Calculated properties

crystal & space group & case & method & result & measured \\
\hline
O3-NaScO2 & R-3m & - & DFT-PBEsol & electron effective mass 1.11 m_0 & - \\
orthorhombic CsO (cesium oxide) & Immm & +1.2% biaxial strain in the (001) plane & PET-MAD-S 1.6 (machine-learned potential) & energy difference ΔE with respect to the unstrained lattice 1.230 meV atom⁻¹; mean in-plane normal stress in the tension-positive convention 0.621 GPa & - \\
PbFCl-type LaSF & - & - & DFT (LDA) & cell volume per atom 18.2 Å^3/atom & volume = 18.96 Å³/atom (diffraction) \\
zinc-blende Sn$_{0.5}$Ge$_{0.5}$ & - & +1.6% biaxial strain in the (001) plane & r²SCAN+D3(BJ) & DOS near E$_F$ (about ±0.2 eV) 0.014 states/eV per atom; energy difference ΔE with respect to the unstrained lattice 4.165 meV atom⁻¹; mean in-plane normal stress in the tension-positive convention 1.461 GPa & - \\